Calculated properties

Calculations on KLa3Lu2Ti2O12 (space group Pn-3) with PBE0 yield a calculated electronic band gap of 5.49 eV. With DD-RSH-CAM with spin-orbit coupling, we obtain for Li2MgSe2 (space group P-3m1) a calculated electronic band gap of 4.36 eV. Calculations on LiScIrSb (space group F-43m) with DFT-r2SCAN yield a calculated electronic band gap of 1.11 eV. With DFT-r2SCAN, we obtain for BiSbO3 (space group P41) a calculated electronic band gap of 2.68 eV. With DFT-HSE06, we obtain for zircon-type ScVO4 (space group I41/amd) a calculated electronic band gap of 4.17 eV. Measurements on it find an optical gap of 3.49 eV (77 K, lowest band of the luminescence excitation spectrum). Calculations on ScAlN2 (space group R-3m) with DFT-HSE06 yield a calculated electronic band gap of 1.89 eV. With G0W0 with spin-orbit coupling, we obtain for Th3N4 (space group I-43d) a calculated electronic band gap of 2.33 eV. Experimentally, Th3N4 (R-3m) has a band gap of 1.7 eV. Calculations on HgZnBe2Te4 (space group Pmm2) (start: r²SCAN) with GW (G0W0 from r²SCAN) yield a calculated electronic band gap of 2.23 eV.